Calculated properties

* TlSrSCl [R3m]: TASK electron effective mass m* 1.24 mₑ
* c-zirconium(IV) nitride [I-43d]: DFT-PBEsol (remark: without LO-TO splitting) highest Γ-point phonon frequency 651 1/cm
* ZnTe [P63mc]: DFT-HSE06 unit-cell edge length a 4.342 angstrom, cell length c 21.32 angstrom, density 5.522 g/cm³, average nearest-neighbor distance ⟨d_NN⟩ 2.660 angstrom, shortest Te–X distance (X in the first shell) 2.659 angstrom, maximum distance from Te to its first-shell neighbors 2.669 angstrom [experiment: ZnTe (F-43m): density = 5.51 g/cm³ (300 K)]
* Li3VS2Se2 [Cmm2]: r²SCAN+D3(BJ)-ATM volume 26.4 Å³/atom
* Cu2SnTe3 [Imm2], -1.6% (001) biaxial strain: DFT-PBEsol minimum optical phonon frequency ω_min at the Γ point (imaginary modes negative) 45.23 1/cm
* Ba2Sb [I4/mmm]: PET-MAD-S 1.6 (machine-learned potential) E_f -1.14 eV atom⁻¹
* Hf2TaNbC4 [P2/m]: DFT-HSE06 volume 11.7 Å³/atom
* CrO2 [Fm-3m], on the lattice of WO2: PBEsol+DMFT maximum long-time d-shell magnetic moment in the paramagnetic phase 2.168 Bohr magnetons, largest instantaneous d-shell moment m_inst 2.483 Bohr magnetons
* Heusler TiCo2Al [Fm-3m], +2.4% (001) biaxial strain: TASK (remark: doubtful) total magnetic moment per atom 0.25 μ_B/atom [experiment: unstrained TiCo2Al (Fm-3m): saturation moment per atom = 0.177 μB (at 4.2 or 5 K)]
* LaZnGa [Ima2]: HISS N(E) within ~0.2 eV of E_F 0.322 states/eV per atom
* wurtzite zinc sulphide [P63mc], sheared by +1.5% between the [0001] and [11-20] axes: WC E_strained − E_unstrained 0.335 meV/atom, shear component of the stress tensor 0.371 GPa
* Ba4SiGe3O12 [P1]: DFT-r2SCAN longitudinal wave speed c_L in a polycrystal 4.384 km s⁻¹, S-wave velocity of the polycrystalline material 2.370 km s⁻¹, elastic Debye temperature θ_D 307.3 K
* AgAlSiSe4 [I-4]: DFT-PBEsol computed bandgap energy 1.84 eV
* AgIr2Sn2 [P-3m1]: DFT-PBEsol E_f -0.04 eV atom⁻¹
* AuAg3 [P-6m2]: DFT-r2SCAN unit-cell edge length a 2.905 angstrom, cell length c 9.522 angstrom, density 12.43 g/cm³, average nearest-neighbor distance ⟨d_NN⟩ 2.899 angstrom
* LiRuF6 [P312]: DD-PBE0 total magnetic moment per atom 0.38 μ_B/atom
* ZrSnS4 [I-4]: DFT-r2SCAN (remark: doubtful) directionally averaged hole effective mass (harmonic mean) 1.338 mₑ
* Y4Sc2WO12 [P1]: vdW-DF2 E_mix (ref. Sc6WO12 and Y6WO12, both R-3) 9.642 meV/atom
* orthorhombic NiGe [Pnma], -3% uniaxial strain along [010]: DFT-r2SCAN N(E) within ~0.2 eV of E_F 0.307 states/eV per atom, uniaxial stress (tension positive) -2.364 GPa
* ordered AuBr1.5Cl0.5 [Pm], at 8 gigapascals: r²SCAN+rVV10 N(E) within ~0.2 eV of E_F 0.473 states/eV per atom
* YTa3Al8 [R3m]: MACE-MPA-0 (machine-learned potential) single-crystal elastic constant C44 81.99 GPa, Voigt-Reuss-Hill Poisson ratio ν_VRH 0.275, longitudinal wave speed c_L in a polycrystal 6.155 km s⁻¹, S-wave velocity of the polycrystalline material 3.427 km s⁻¹, elastic Debye temperature θ_D 444.2 K
* LaInO3 (lanthanum indate) [P63/mmc]: DFT-PBEsol volume 15.5 Å³/atom [experiment: LaInO3 (Pnma): volume = 13.97 Å³/atom (295 K, diffraction)]
* CsRbLi2BrCl3 [Cm]: DFT-PBEsol static k value 7.1
* HfZrTi2As2 [I4mm], at 2.5 gigapascals: TPSS N(E) within ~0.2 eV of E_F 0.497 states/eV per atom